C6O2F4 (P21/c): calculated and measured properties

Volume. Calculations give 11.85 Å³/atom with r²SCAN+D4 and 11.47 Å³/atom with r²SCAN+rVV10. In the lab it is 12.27 Å³/atom (100 K, diffraction).